crystal & symmetry & system & functional & remark & ω$_{max}$(Γ) [cm-1] & experimental value \\
\hline
SiGe & Cm & at 0.5 GPa & MACE-MPA-0 (machine-learned potential) & without LO-TO splitting & 406 & Si0.5Ge0.5 (diamond-type random alloy, Fd-3m): highest zone-centre phonon 490 cm⁻¹ (film, 300 K, Raman scattering) \\
rock salt lead(II) selenide & - & (111) in-plane biaxial strain of +1% & GGA-PBEsol & without LO-TO splitting & 55 & unstrained PbSe (NaCl type, Fm-3m): zone-centre TO phonon 44 cm⁻¹ (77 K) \\
Si$_2$GeSn & P$\bar{4}$m2 & (001) in-plane biaxial strain of -1% & GFN1-xTB (tight binding) & without LO-TO splitting & 353 & - \\
C15 ZrZn$_2$ & - & - & GGA-PBE & without LO-TO splitting & 264 & - \\
GeSiO$_4$ & F$\bar{4}$3m & - & GGA-PBEsol & without LO-TO splitting & 1142 & - \\
WMo$_2$CrN$_4$ & P3m1 & - & MACE-MPA-0 (machine-learned potential) & without LO-TO splitting & 616 & - \\
zinc-blende CuCl & F-43m & -1.5% biaxial strain in the (110) plane & GGA-PBEsol & without LO-TO splitting & 203 & unstrained CuCl (F-43m): highest zone-centre phonon 166 cm⁻¹ (4.2 K, inelastic neutron scattering) \\
strontium hexaboride & Pm$\bar{3}$m & - & GGA-PBEsol & without LO-TO splitting & 1247 & - \\
K2CaNI & P4/mmm & - & GGA-PBE & without LO-TO splitting & 366 & - \\
Zr$_4$Al$_2$CN & P$\bar{3}$m1 & - & PET-MAD-S 1.6 (machine-learned potential) & without LO-TO splitting & 586 & - \\
TaNbP$_2$ & P$\bar{6}$m2 & - & GGA-PBE & without LO-TO splitting & 386 & - \\
Ga2Al2SbAs3 & P-4m2 & - & rev-vdW-DF2 & without LO-TO splitting & 361 & - \\